Computed values

compound & space group & case & theory & result & measured \\
\hline
Pt2AgAu & P2/m & +1% biaxial strain in the (001) plane & HSE06 hybrid DFT & calculated band gap 0.00 eV & - \\
orthorhombic CaGeO$_{3}$ perovskite & - & (100)-plane biaxial strain: -0.75% & r²SCAN+D3(BJ) & volume 10.2 Å³/atom & unstrained CaGeO3 (Pnma): volume = 10.32 Å³/atom (diffraction) \\